Simulation summary

We ran PBEsol on AlCoIrV [No. 216] and found that its unit-cell edge length a is 5.879 Å, its ρ_calc is 10.76 g/cc, its nearest-neighbor distance averaged over all atoms is 2.546 Å and its shortest interatomic distance d_min is 2.546 Å.

We ran PBEsol on PdPt5 [No. 123] and found that its near-Fermi-level density of states (DOS, window half-width ≈ 0.4 eV) is 1.574 states/eV per atom.

When a (110)-oriented film of AlCuNiIr (about 8 Å thick, with Co for the outermost Al) is calculated with PBEsol, the electron work function is 5.10 eV.

We ran HISS on a (100)-oriented surface of Sn2Pb3S3Se2 [No. 107] (8.4 Å film) and found that its computed minimum vertical band gap is 1.582 eV.

When Ni2PdCo2 [No. 166] is calculated with r2SCAN+rVV10, the near-Fermi-level density of states (DOS, window half-width ≈ 0.2 eV) is 1.072 states/eV per atom, the spin polarisation near the Fermi level is -71.95 % and the max. atomic spin moment m_s is 1.992 μ_B.

We ran HSE06 on SnMgN2 [No. 122] and found that its computed band gap E_g is 2.25 eV. Experimentally, SnMgN2 (alloy, Fm-3m) has a band gap of 2.3 eV.

We ran evGW0@r2SCAN on enargite-type Cu3PSe4 and found that its computed largest gap near E_F is 0.467 eV and its computed energy gap between occupied and unoccupied states is 0.467 eV. Experiment gives it a band gap of 1.4 eV (powder, 295 K, diffuse reflectance).

When Ir3Ta2Mg2 [No. 166] is calculated with r2SCAN, the unit-cell edge length a is 4.433 Å and the lattice parameter c is 21.71 Å.